| compound | symmetry | case | method | remark | result | experiment |
|---|---|---|---|---|---|---|
| Zn2CaP2 | P-3m1, #164 | at the lattice parameters of CaZn2As2 | PBE | without LO-TO splitting | highest-frequency Γ mode without LO–TO splitting 272 cm⁻¹ | - |
| SrFCl | F-43m | - | LDA | - | volume 21.3 Å3/atom | SrFCl (P4/nmm): volume 19.74 Å³/atom (diffraction) |
| Sn2Pt2Y | I4/mmm, #139 | - | PBE | - | volume 22.9 Å3/atom | - |
| Ti2TaZrSi4 | Pmmm, #47 | - | PBEsol | - | enthalpy of formation -0.53 eV/atom | - |
| FeMn2CSn | P4/mmm | - | revTPSS | - | volume 11.3 Å3/atom | - |
| yuanjiangite (SnAu) | - | +1% (10-10) biaxial strain | r2SCAN | - | lattice parameter c 5.656 Å; density 11.33 g/cm3; average nearest-neighbor distance 2.854 Å; shortest Sn–neighbor distance in the first coordination shell 2.879 Å; longest Sn bond length in the first coordination shell 2.882 Å; relative change in the (10-10) interplanar spacing -1.579 % | unstrained SnAu (NiAs type, P63/mmc): a = 4.31, c = 5.51 Å; unstrained SnAu (δ, NiAs type, P63/mmc): density 11.74 g/cm³ |
| BeCdZnS3 | P3m1 | - | PBE | - | static dielectric constant κ 9.6 | - |
| Al2GaN3 | P3m1, #156 | (0001) plane strained biaxially by +1%, remaining dimensions unchanged | PBEsol | - | conduction-band effective mass 0.27 m₀ | - |